DFT results

Crystal & Space group & Case & Functional & Remark & Result & measured \\
\hline
MgCd₂Zn₃O₆ & #157 & - & r2SCAN+D3(BJ)-ATM & - & speed of sound (longitudinal, polycrystalline) 5.470 km s⁻¹; isotropic aggregate VS 2.333 km s⁻¹; ΘD (elastic) 333.3 K & - \\
NiCoS₂ & #164 & (10-10) facet, 11.6 Å film & LDA & - & WF 5.57 eV & - \\
ScGa₃O₆ & #146 & - & PBEsol & - & ΔEf -2.35 eV/atom & - \\
FeB-type YPt & #62 & (010) facet, 9.0 Å film & PBEsol & - & near-Fermi-level density of states (DOS, window half-width ≈ 0.2 eV) 0.602 states/eV per atom & - \\
ordered K₀.₈Na₀.₂Cl & #87 & - & PBE+D3 & - & computed minimum direct energy gap 5.208 eV & - \\
Ni₃Cu & #12 & - & LDA & - & net magnetization 0.35 Bohr magnetons per atom & - \\
BaAg₂SnSe₄ & #23 & - & PBE & - & a-axis length 7.146 Å; lattice constant b 7.712 Å; c-axis lattice parameter 8.571 Å; mass per unit volume 5.538 g cm⁻³; ⟨dNN⟩ 2.681 Å; shortest nearest-neighbor distance 2.565 Å & a = 7.116, b = 7.499, c = 8.337 Å (on the paper's own axes), density 5.941 g/cm³ (orthorhombic, X-ray density) \\
WMoTe4 & P-6m2 & - & HSE06 & - & computed widest DOS gap near the Fermi level EF 1.208 eV; computed HOMO-LUMO energy gap ΔEHL 1.208 eV & - \\
MgSnGe₄O₆ & - & two-dimensional structure & PBEsol & doubtful & EA 3.00 eV & - \\
HfTiMo2Si4 & C2/m & neutral B interstitial, 32-atom cell, from the pure elements & PBEsol & - & defect formation enthalpy ΔHf 0.42 eV & - \\
LiRuGa₂ & - & slab model of the (110) surface, about 11 Å thick, with Ge for the outermost Ga & PBEsol & - & near-Fermi-level density of states (DOS, window half-width ≈ 0.2 eV) 0.544 states/eV per atom & - \\
Ga₂AsCl & #31 & (100) facet, 4.0 Å film & LDA & doubtful: it includes the strain energy of another functional's geometry & surface energy σ 0.38 J/m^2 & - \\
famatinite Cu₃SbS₄ & - & neutral vacant Cu site (site 1 of 2), 32-atom cell, from the pure elements & MACE-MPA-0 (machine-learned potential) & - & defect formation enthalpy ΔHf 0.68 eV & - \\
Cu3Au-type TiZn₃ & - & (111) facet, 6.7 Å film & optB86b-vdW & - & near-Fermi-level density of states (DOS, window half-width ≈ 0.2 eV) 0.913 states/eV per atom & - \\
Li₂TaNbO₆ & #148 & - & PBEsol & - & ΘD (elastic) 610.0 K & - \\
ordered Sn₀.₃Ge₀.₇ & #8 & neutral antisite Ge on the Sn sublattice (site 1 of 3), 30-atom cell, Sn-rich & LDA & doubtful: it includes the strain energy of another functional's geometry & defect formation enthalpy ΔHf -0.34 eV & - \\